## trigonal nickel hydride Ni6H (P-3m1)
DFT (r2SCAN) results
mass density: 8.97 g/cm³
ΔE vs. competing phases: 36 meV per atom
cohesive energy: 4.29 eV/atom
density of states at the Fermi level: 1.07 per eV per atom

## YbMg2Bi2 (P-3m1)
DFT (r2SCAN) results
mean atomic volume: 30 Å³/atom
lab value: volume 29.57 Å³/atom (173 K, diffraction)

## Mn2Co4GaGe (P4/mmm)
DFT (r2SCAN) results
largest local moment: 3.11 Bohr magnetons
spontaneous magnetization: 1.18 T
modulus of the electron spin polarization P(E_F): 58 %
energy of the lowest non-ferromagnetic order relative to the ferromagnetic state: 128 meV per magnetic atom

## rhombohedral sodium bismuth telluride NaBiTe2 (R-3m)
r2SCAN+rVV10 results
formation enthalpy: -0.6 eV/atom